HSE06 gives La3RbO4F2 (P-3m1, no. 164) a computed least direct gap of 5.05 eV, a density of 5.57 g/cm³ and an energy above competing phases of 55 meV/atom.
HSE06 predicts that AgTlO2 (R-3m, no. 166) has a computed least direct gap of 0.78 eV.
HSE06 predicts that Mn2OSe (P-4m2, no. 115) has a computed least direct gap of 2.00 eV.
HSE06 predicts that La2BrCl2 (C2/m, no. 12) has a computed least direct gap of 0.95 eV.
HSE06 predicts that ScOF (Cmcm) has a computed least direct gap of 6.53 eV.
r2SCANh gives AlYCl6 (P312, no. 149) a computed least direct gap of 5.86 eV, a density of 2.42 g/cm³ and an energy above competing phases of 24 meV/atom.
HSE06 gives K2S2O7 (C2) a computed least direct gap of 7.15 eV, a density of 2.23 g/cm³ and an energy above competing phases of 14 meV/atom. In the lab, K2S2O7 (monoclinic, C2/c) shows a density of 2.512 g/cm³.
HSE06 gives Pt2TeSe3 (P3m1) a computed least direct gap of 1.00 eV.
r2SCAN+U gives FeKRb2F6 (I4/m, no. 87) a computed least direct gap of 4.96 eV.
r2SCAN gives La2ReO5 (I4/m) a computed least direct gap of 1.31 eV.
r2SCANh gives Li2GeO3 (Cmc21, no. 36) a computed least direct gap of 5.56 eV, a density of 3.56 g/cm³ and an energy above competing phases of 6 meV/atom. In the lab, Li2GeO3 (Cmc21) shows an optical gap of 6.0 eV and a density of 3.53 g/cm³ (294 K).
r2SCAN predicts that MnLi4O3 (Imm2, no. 44) has a computed least direct gap of 2.58 eV.
HSE06 predicts that Au2PtI2Cl2 (P-1, no. 2) has a computed least direct gap of 2.62 eV.
HSE06 gives brucite MgO2H2 a computed least direct gap of 6.49 eV.
r2SCAN gives FeMnLuO4 (Imma, no. 74) a computed least direct gap of 1.01 eV.
r2SCAN+U gives BaMnTe2O6 (R-3, no. 148) a computed least direct gap of 3.04 eV.